DFT results

At the SevenNet-0 (machine-learned potential) level, NbMoCo<sub>10</sub> intermetallic [R-3, #148] shows a bulk modulus of 194 GPa.

At the DFT (PBEsol) level, ordered Ga<sub>0.5</sub>Al<sub>0.5</sub>N [P4/mmm, #123] (remark: without LO-TO splitting) shows a top optical phonon of 641 cm-1.

According to SevenNet-0 (machine-learned potential), Sn2GeSiO8 [C2] (-0.75% biaxial strain in the (100) plane) has a volume of 17.5 Å³/atom.

Measurements on GeBr4 (P21/c) at ambient pressure find a volume of 34.68 Å³/atom (93 K, diffraction). At the MACE-MPA-0+D3(BJ) (machine-learned potential) level, beta-tetrabromogermane (at a pressure of 2 GPa) shows a volume of 30.6 Å³/atom.

According to HSE06@PBE, ordered Ge<sub>0.25</sub>Si<sub>0.75</sub> [Pm, #6] ((001)-plane biaxial strain: -3%) has a computed smallest direct gap of 0.794 eV.

Measurements on MnPS3 (C2/m) find a highest zone-centre phonon of 581 cm⁻¹ (monoclinic layered, single crystal, 300 K, Raman scattering). At the rVV10 level, manganese thiophosphate [C2/m, #12] (remark: not the ground state; without LO-TO splitting) shows a top optical phonon of 526 cm-1.

According to r2SCAN meta-GGA, InGa2P2As [Imm2] has a computed smallest direct gap of 0.913 eV.

At the DFT (PBE) level, the barium lanthanum niobium oxide Ba<sub>2</sub>LaNbO<sub>6</sub> [Fm-3m, #225] (remark: without LO-TO splitting) shows a top optical phonon of 768 cm-1.

At the DFT (PBE) level, NbW<sub>3</sub>S<sub>2</sub>Se<sub>6</sub> [Cm, #8] (remark: doubtful: it includes the strain energy of another functional's geometry) shows an energy of formation of -0.67 eV/atom.

According to SevenNet-l3i5 (machine-learned potential), Na3AsS4 [P-43m] has a volume of 41.8 Å³/atom.

At the WC level, a freestanding sheet of Nb<sub>2</sub>Pt<sub>2</sub>S<sub>4</sub>Te<sub>3</sub>Se (remark: doubtful) shows a work function of 4.52 eV.

At the MACE-MPA-0 (machine-learned potential) level, the lutetium aluminum selenide LuAlSe<sub>3</sub> [C2/m, #12] shows an energy of formation of -1.27 eV/atom.

According to DFT (PBEsol), ordered ZnS<sub>0.8</sub>Se<sub>0.2</sub> [R3m, #160] has a lattice constant a of 3.825 Å, a lattice constant c of 46.99 Å, a density of 4.467 g/cm³ and a mean distance to the nearest neighbour of 2.331 Å.

At the DFT-LDA level, CoNi<sub>7</sub>Ge<sub>4</sub>Si<sub>4</sub> [Pm, #6] ((010)-plane biaxial strain: -1%) shows a density of states within about 0.4 eV of the Fermi level of 0.311 states/eV per atom.

At the DFT (PBEsol) level, the hafnium tungsten silicide HfWSi<sub>4</sub> [F222, #22] shows a volume of 14.6 Å³/atom.

At the PBE+D3(BJ) level, AgPO<sub>2</sub>H<sub>2</sub> [C2/m, #12] shows a density of 3.619 g/cm³, a mean distance to the nearest neighbour of 1.614 Å, a lattice constant a of 9.667 Å, a lattice constant b of 7.298 Å, a lattice constant c of 4.671 Å and a β of the conventional cell of 105.7 °.

At the SevenNet-l3i5 (machine-learned potential) level, CuAsO [Pnma] (remark: without LO-TO splitting) shows a top optical phonon of 579 cm-1.

According to MACE-MPA-0 (machine-learned potential), cubic tricobalt tetraselenide (remark: without LO-TO splitting) has a top optical phonon of 251 cm-1.

According to DFT-LDA, the tantalum indium tin sulfide Ta<sub>2</sub>InSnS<sub>4</sub> [P-6m2, #187] (ε_[0001] = -0.75%, uniaxial) has a computed band gap of 0.00 eV.

According to TPSS, the titanium vanadium nitride Ti<sub>3</sub>V<sub>2</sub>N<sub>5</sub> [R-3m, #166] (remark: doubtful) has a density of states within about 0.2 eV of the Fermi level of 0.503 states/eV per atom.

According to DFT (PBE), InAl<sub>5</sub> intermetallic [P2/m, #10] has a volume of 18.4 Å³/atom.

According to r2SCAN meta-GGA, lead(II) zirconate [Amm2, #38] (+1.6% biaxial strain in (010), no Poisson relaxation) (remark: doubtful) has an energy relative to the unstrained cell of 6.160 meV/atom.

At the MACE-MPA-0 (machine-learned potential) level, LuNi2B2C [I4/mmm] (+1.5% uniaxial strain along [110], other dimensions held) shows an energy relative to the unstrained cell of 2.517 meV/atom and a uniaxial stress, positive in tension of 4.967 GPa.

According to BLYP, the hafnium zirconium molybdenum nitride HfZrMo<sub>4</sub>N<sub>6</sub> [R3, #146] ((0001)-plane biaxial strain: -0.8%) has a computed band gap of 0.00 eV.